First-principles data

LaFeO₃ (lanthanum ferrite) in Pm-3m
functional: DFT-PBEsol
density of electronic states g(E) within roughly 0.4 eV on either side of the Fermi level: 0.522 states/eV per atom
spin polarisation in the vicinity of the Fermi level: -65.65 %
highest spin magnetic moment among all atomic sites: 2.423 Bohr magnetons
expt.: LaFeO3 (orthorhombic perovskite, Pnma): ordered moment = 4.6 μB (for Fe)

PtNiSi in P4/nmm
functional: PET-OMat-S (machine-learned potential)
Hill shear modulus: 62.39 GPa
Hill-averaged Young's modulus: 170.2 GPa
elastic modulus C11: 259.6 GPa
elastic modulus C12: 182.1 GPa
elastic modulus C13: 163.6 GPa
elastic modulus C33: 358.3 GPa